Crystal, Symmetry, Case, Functional, Remark, Cell volume per atom [Å3/atom], observed
InYSi2O7, "C2, no. 5", -, SevenNet-0+D3(BJ) (machine-learned potential), -, 12.6, -
In4ZnP4S, "R3m, no. 160", -, GGA-PBEsol, -, 24.3, -
MgTi5 intermetallic, "P-6m2, no. 187", -, GGA-PBEsol, -, 17.5, -
AlLaAgIn intermetallic, "F-43m, no. 216", -, DFT-LDA, -, 22.1, -
TlScF6, R-3, -, GGA-PBEsol, doubtful: two programs disagree under PBEsol, 16.3, -
lanthanum iridium hydride (LaIrH6), "R-3m, no. 166", -2.4% equibiaxial strain in (11-20), GGA-PBEsol, -, 8.7, -
Zr3Pt intermetallic, "Pm-3n, no. 223", -, SevenNet-0 (machine-learned potential), -, 20.4, -
Pt3Ag2Cu intermetallic, "P-3m1, no. 164", uniaxial strain ∥ [11-20]: -1%, r²SCAN, -, 15.2, -
Mg4RhAu intermetallic, "P4/mmm, no. 123", -, HSE, -, 17.8, -
Ti3Al5 intermetallic, "P4/mmm, no. 123", -, r²SCAN, -, 16.0, -
Ag7Al intermetallic, "Fm-3m, no. 225", -, r²SCAN+D3(BJ)-ATM, -, 16.8, -
cadmium scandium indium oxide (CdScInO4), "Imma, no. 74", -, DFT-LDA, -, 13.1, -
ScYNa2SeS3, "Pm, no. 6", -, GGA-PBEsol, -, 21.6, -
BaSr3SiGe3, Pmm2, -, r²SCAN, -, 29.6, -
magnesium gallium oxide (MgGa3O), "Pm-3m, no. 221", -, HSE, -, 17.8, -
Sn3S4Se2, "C2/m, no. 12", uniaxial strain ∥ [010]: -4.5%, HSE06+D3(BJ), -, 22.3, -
Zn3S2Se, P-4m2, -, GGA-PBEsol, -, 20.2, -
Al3InP2As2, "Amm2, no. 38", uniaxial strain ∥ [100]: +2.4%, r²SCAN, -, 23.1, -
zirconium titanium vanadium nitride (ZrTiVN3), "P312, no. 149", -, HSE, -, 10.5, -
BaB2HfO6, "R-3, no. 148", -, r²SCAN, -, 13.0, "BaB2HfO6 (R3c): volume = 13.00 Å³/atom (295 K, diffraction)"
CsLiGeF6, P312, -1.5% biaxial strain in the (0001) plane, SevenNet-l3i5 (machine-learned potential), -, 17.2, -
monoclinic TaBiBa2O6, -, -, HSE, -, 15.7, -
C54 TiGe2, -, -, SOGGA, -, 15.3, volume = 15.97 Å³/atom (diffraction)
hcp Ag, "P6_3/mmc, no. 194", -2% equibiaxial strain in (11-20), r²SCAN, -, 17.1, unstrained Ag (P63/mmc): volume = 17.81 Å³/atom (diffraction)
MoPt2-type Pt2W, -, under 8 GPa pressure, EAM (force field), -, 15.5, -
indium aluminum nitride (InAl2N3), "I-4m2, no. 119", -, PET-OMat-S (machine-learned potential), -, 12.3, -
VW, Pm-3m, -, HISS, -, 14.2, -
La2AgIn3 intermetallic, "P3m1, no. 156", under 3 GPa pressure, HSE, -, 26.5, -
Mg3Zr4Al, P4/mmm, -, GGA-PBEsol, -, 20.6, -
Y4Se3SCl4, "Fmm2, no. 42", -, r²SCAN+D3(BJ), -, 28.1, -
Pb2MgS2Se, "I4/mmm, no. 139", under 8 GPa pressure, GGA-PBEsol, -, 21.6, -
KBaSeCl, P4/mmm, -, GGA-PBEsol, -, 33.2, -